Simulation summary

compound; method; computed largest gap near EF [eV]; computed energy gap between occupied and unoccupied states [eV]; experiment
CdI2-type MgCl2; HSE06@PBE; 6.944; 6.944; MgCl2 (R-3m): band gap 7.5 eV (estimated from Cl K X-ray emission and absorption spectra)